Calculations on Mg$_{2}$In$_{2}$S$_{3}$Te$_{2}$ (P$\bar{3}$m1) with MACE-MPA-0+D3(BJ) (machine-learned potential) (remark: without LO-TO splitting) yield a highest zone-center phonon of 388 cm-1.
Calculations on WV4C5 (P-6m2) (on the lattice of WMo4C5) with DFT-LDA yield a calculated band gap of 0.00 eV.
In the lab, Nb3Au (Pm-3n) shows a volume of 17.66 Å³/atom (diffraction). With PET-MAD-S 1.6 (machine-learned potential), we obtain for A15 Nb$_{3}$Au a volume of 17.8 Å³/atom.
Calculations on Pt2PdSn (P4/mmm) with DFT (r2SCAN) yield a volume of 16.2 Å³/atom.
Calculations on KPdO$_{6}$Br (P312) with SevenNet-0 (machine-learned potential) yield a formation energy of -0.27 eV/atom.
With DFT (PBEsol), we obtain for AlGa2PSb2 (I-4m2) an electron effective mass of 0.19 m_e.
Experimentally, Ag3AuTe2 (petzite, I4132) has a density of 9.214 g/cm³ (298 K, X-ray density). With DFT (r2SCAN), we obtain for Ag3AuTe2 (R32) a density of 7.374 g/cm³, a mean distance to the nearest neighbour of 2.651 Å, a lattice constant a of 8.170 Å, a lattice constant c of 9.067 Å and a mean distance from the Te site to its 4 nearest neighbours of 2.685 Å.
Calculations on ZrWTi2Si4 (Pm) with AM05 yield a volume of 14.9 Å³/atom.
With DFT (PBEsol), we obtain for NbZrCGe (P$\bar{6}$m2) a density of states within about 0.2 eV of the Fermi level of 0.571 states/eV per atom, a shear modulus (Hill average) of 71.48 GPa, a Young's modulus (Hill average) of 189.7 GPa, an elastic constant C11 of 234.3 GPa, an elastic constant C12 of 154.3 GPa and an elastic constant C13 of 150.6 GPa.
Calculations on BaPbSe$_{2}$ (R$\bar{3}$m) with RS-DDH yield a calculated smallest direct gap of 2.252 eV.
Calculations on In$_{6}$As$_{5}$Sb (Pmm2) with DFT (r2SCAN) yield a calculated band gap of 0.00 eV.
With DFT (r2SCAN), we obtain for ordered PbSe$_{0.6}$Te$_{0.4}$ (Immm) a lattice constant a of 4.465 Å, a lattice constant b of 6.341 Å, a lattice constant c of 22.35 Å, a density of 8.020 g/cm³, a mean distance to the nearest neighbour of 3.117 Å and a shortest distance from Se to its first shell of neighbours of 3.070 Å.
With DFT-LDA, we obtain for Pb6SSeTe4 (P3m1) a volume of 29.8 Å³/atom.
With DFT (r2SCAN), we obtain for Ba2Y2O5 (C2/m) (-1.5% uniaxial strain along [100]) a lattice constant a of 12.16 Å, a lattice constant b of 4.320 Å, a lattice constant c of 7.077 Å, a density of 5.690 g/cm³, a mean distance to the nearest neighbour of 2.343 Å and a shortest distance from Ba to its first shell of neighbours of 2.639 Å.
Calculations on Ga2SeS (R3m) (+1% uniaxial strain along [1-100]) with HSE06+D3(BJ) yield a lowest optical phonon at the zone centre (negative if imaginary) of 24.42 cm⁻¹.
Calculations on CdSnZn$_{2}$Te$_{4}$ (I$\bar{4}$) (uniaxial [001] strain of -1.5%) with hybrid DFT (HSE06) yield a volume of 34.3 Å³/atom.
Calculations on LaV$_{2}$Si$_{2}$C (P4/mmm) with DFT (PBEsol) yield an elastic constant C33 of 268.7 GPa, an elastic constant C44 of 116.4 GPa, a Drude plasma energy (mean over directions) of 3.045 eV, a Drude plasma energy (in the basal plane) of 3.306 eV, a Drude plasma energy (along c) of 2.440 eV and a resistivity times mean free path, ρλ (mean over directions) of 17.71 10⁻¹⁶ Ω m².
In experiments on RbMgCl3 (P63/mmc), the volume is 25.54 Å³/atom (diffraction). With DFT (r2SCAN), we obtain for cubic perovskite RbMgCl$_{3}$ a volume of 25.1 Å³/atom.
With PET-MAD-S 1.6+D3(BJ) (machine-learned potential), we obtain for LaFCl2 (P63/mmc) a lowest optical phonon at the zone centre (negative if imaginary) of 30.37 cm⁻¹.
Calculations on Ni$_{3}$Zn (Pm$\bar{3}$m) with MACE-MPA-0 (machine-learned potential) (remark: without LO-TO splitting) yield a highest zone-center phonon of 253 cm-1.
Calculations on C$_{2}$BrNO (P$\bar{1}$) (external pressure of 1.5 GPa) with rVV10 yield a lowest optical phonon at the zone centre (negative if imaginary) of 46.02 cm⁻¹.
Calculations on La$_{2}$NSeF (C2/m) with DFT (r2SCAN) yield a mean electronic relative permittivity of 5.597 and a long-wavelength refractive index (mean over directions) of 2.366.
With r²SCAN+rVV10, we obtain for NaGeP (R3m) a hole mass (harmonic mean over directions) of 0.441 m_e.
Calculations on Cs$_{2}$BaMg$_{2}$S$_{4}$ (C2/m) with r²SCAN+D3(BJ)-ATM yield an electron effective mass of 0.35 m_e.
Calculations on LaAgZnAl$_{2}$ (Imm2) with hybrid DFT (HSE06) yield a density of states within about 0.2 eV of the Fermi level of 0.370 states/eV per atom.
Calculations on MoP$_{2}$ (C2/m) (biaxial ε$_{∥}$ = +1.5%, (001) plane) with WC yield a density of states within about 0.2 eV of the Fermi level of 0.268 states/eV per atom, an energy relative to the unstrained cell of 7.439 meV/atom and a mean in-plane stress, positive in tension of 5.043 GPa.
Calculations on Mg$_{2}$ZrO$_{4}$ (Pbam) with hybrid DFT (HSE06) yield a calculated smallest direct gap of 5.494 eV.
With DFT (r2SCAN), we obtain for AlSiCN (P3m1) a static dielectric constant of 9.4.
With DFT (PBEsol), we obtain for MgAgInSn (Cm) a lowest optical phonon at the zone centre (negative if imaginary) of 72.38 cm⁻¹.
With SCAN, we obtain for double perovskite Ba$_{2}$LuSbO$_{6}$ (remark: doubtful: it includes the strain energy of another functional's geometry) a formation energy of -3.02 eV/atom.
Calculations on ordered Mg$_{0.25}$Hg$_{0.25}$Zn$_{0.5}$Se (I$\bar{4}$2m) with DFT (r2SCAN) yield a volume of 25.2 Å³/atom.
With DFT (PBEsol), we obtain for K$_{2}$YO$_{6}$I (Fm$\bar{3}$m) (ε$_{biax}$ = +3% in the (001) plane, all other strains zero) an energy relative to the unstrained cell of 21.44 meV/atom and a mean in-plane stress, positive in tension of 7.825 GPa.